Measurements on InGaS3 (Cmc21) find a = 3.811, b = 19.06, c = 6.194 Å (on the paper's own axes). r²SCAN+D3(BJ) predicts that InGaS<sub>3</sub> (space group No. 36) (-1% uniaxial strain parallel to [001]) has a cell length a of 3.771 Å, a unit cell dimension b of 19.25 Å, a lattice parameter c of 6.092 Å, a mass density of 4.217 g/cm³, a mean nearest-neighbor separation of 2.324 Å and a smallest first-neighbour distance of indium of 2.540 Å.